| compound | space group | case | observed | theory | remark | result |
|---|---|---|---|---|---|---|
| AuSi | Immm | using the CuSi cell parameters | - | DFT-PBEsol | - | minimum optical phonon frequency ω_min at the Γ point (imaginary modes negative) 22.32 cm^-1 |
| Ga2NP | P4/mmm | ε_biax = +1.2% in the (001) plane | - | LAK | - | DOS near EF (about ±0.2 eV) 0.430 states/eV per atom; ⟨vF⟩ 4.747 10⁵ m/s; E(ε) − E(0) 3.194 meV per atom; ⟨σ∥⟩ (tension positive) 2.900 GPa |
| At2Cs2Na2O | I4/mmm | - | - | SG4 | - | bulk modulus B 10 GPa |
| CdCuY | I4mm | - | - | r²SCAN+SOC | - | mean atomic volume 20.7 Å³/atom |
| L12 HfPt3 | Pm-3m | - | - | DFT-PBEsol | - | DOS near EF (about ±0.2 eV) 0.065 states/eV per atom |
| AlIn4NSb4 | R3m | - | - | DFT-HSE06 | - | mean atomic volume 30.0 Å³/atom |
| MgSnZr6 | P-6m2 | - | - | DFT-PBEsol | - | mean atomic volume 21.6 Å³/atom |
| Ba4RhAsBr2 | P2/m | - | - | DFT-PBEsol | doubtful | mean electronic dielectric constant ε∞ 7.375; static refractive index n(0) averaged over directions 2.716 |
| In3BP4 | Pmm2 | - | - | GW (G₀W₀@PBE) | - | computed band gap 1.02 eV |
| PdSnZr | P63mc | - | - | PET-OMAD-S (machine-learned potential) | - | elastic Debye temperature θD 285.3 K |
| NbRuTaV | P4mm | - | - | DFT-PBEsol | - | minimum optical phonon frequency ω_min at the Γ point (imaginary modes negative) 136.0 cm^-1 |
| Br4Cl2CsNaTe | C2 | - | - | DFT-HSE06 | without LO-TO splitting | ω_max(Γ) 255 cm^-1 |
| GaScAl2N4 | Cm | - | - | DFT-r2SCAN | - | mean atomic volume 9.4 Å³/atom |
| Br6Cs2InNa | Fm-3m | - | - | MS-B86bl | - | mean atomic volume 38.4 Å³/atom |
| Mg2Cd5S7 | R3m | - | - | SCAN+rVV10 | doubtful: it includes the strain energy of another functional's geometry | formation enthalpy -1.04 eV atom⁻¹ |
| Mo3TaW2 | P4/mmm | - | - | DFT-PBEsol | - | mean atomic volume 15.8 Å³/atom |
| Br2ClI | C2/m | ε_biax = -1.5% in the (001) plane | - | HSE06+D3 | - | computed band gap 2.25 eV |
| Cu2Ti3Zn | P4/mmm | - | - | DFT-PBEsol | without LO-TO splitting | ω_max(Γ) 250 cm^-1 |
| ZrSe2Br2 | C2/m | - | - | r²SCAN+D3(BJ) | - | direction-averaged hole mass mh (harmonic mean) 1.672 m0 |
| MgCd4S2Se3 | Imm2 | +3% biaxial strain in the (001) plane | - | LAK | - | computed minimum direct band gap 1.783 eV |
| CaMgRh2C2 | Fmmm | on the lattice of CaMgRh2N2 | - | HISS | - | DOS near EF (about ±0.4 eV) 0.248 states/eV per atom |
| CaCl2-type O2Pt | - | -1.5% [001] uniaxial strain | unstrained O2Pt (α, P-3m1): highest zone-centre phonon = 560 cm⁻¹ (Eg, highest of Raman-active modes only, Raman scattering) | DFT-HSE06 | without LO-TO splitting | ω_max(Γ) 779 cm^-1 |
| Lu3Ru2In | P4/mmm | - | - | PET-MAD-S 1.6 (machine-learned potential) | - | max. Γ phonon freq. (computed cell) 181.7 cm^-1 |
| Cu3Ta | P4/mmm | - | - | DFT (LDA) | - | DOS near EF (about ±0.2 eV) 0.547 states/eV per atom; ⟨vF⟩ 5.417 10⁵ m/s |
| Fe3IrSc2 | R-3m | - | - | DFT-PBEsol | - | mean atomic volume 14.2 Å³/atom |
| alpha-Si3N4 | P31c | +3% biaxial strain in the (11-20) plane | unstrained Si3N4 (P31c): optical gap = 5.6 eV (powder, diffuse reflectance edge) | DFT-r2SCAN | - | computed minimum direct band gap 5.240 eV |
| Ir6WZr | P4/mmm | - | - | r²SCAN+rVV10 | - | formation enthalpy -0.61 eV atom⁻¹ |
| BaLiSScSe2 | Cmcm | ε_biax = +2% in the (100) plane | - | r²SCAN+D3(BJ)-ATM | - | mean atomic volume 23.8 Å³/atom |
| InN6Y5 | P2/m | - | - | PET-OMat-S (machine-learned potential) | - | minimum optical phonon frequency ω_min at the Γ point (imaginary modes negative) 86.27 cm^-1 |
| AgRbSe | P4/nmm | - | - | PET-MAD-S 1.6 (machine-learned potential) | without LO-TO splitting | ω_max(Γ) 134 cm^-1 |
| B2BaO6Sc | R-3 | - | - | DFT-PBEsol | - | minimum optical phonon frequency ω_min at the Γ point (imaginary modes negative) 59.13 cm^-1 |
| LuAlO3 | R3c | - | - | mTASK | - | computed minimum direct band gap 7.859 eV |